In2Te3 (indium sesquitelluride) [Imm2] by BEEF-vdW, with its ensemble's spread => formation energy per atom -0.3 eV atom⁻¹; vs expt.: In2Te3 (cubic, F-43m): formation enthalpy = -191.6 kJ/mol, or -0.3972 eV/atom (298 K)
W5Si3-type pentavanadium trisilicide by optB88-vdW => formation energy per atom -0.5 eV atom⁻¹; vs expt.: formation enthalpy = -400 kJ/mol (298 K)
BaV2O6·H2O [P2_12_12_1] by rVV10 => formation energy per atom -2.4 eV atom⁻¹
monoclinic TaNi3 by r2SCAN => formation energy per atom -0.3 eV atom⁻¹
α-calcium dihydride by HSE06 => formation energy per atom -0.6 eV atom⁻¹; vs expt.: formation enthalpy = -45.1 kcal/mol (orthorhombic, C29 type)
trigonal caesium bismuth bromide by PBEsol => formation energy per atom -1.2 eV atom⁻¹
LuPd3 [Pm-3m] by PBEsol => formation energy per atom -0.9 eV atom⁻¹
HoPO4 (holmium(III) phosphate) [I4_1/amd] by BEEF-vdW => formation energy per atom -3.0 eV atom⁻¹; vs expt.: formation enthalpy = -1972 kJ/mol, or -3.406 eV/atom (powder, 298.15 K, oxide-melt solution calorimetry)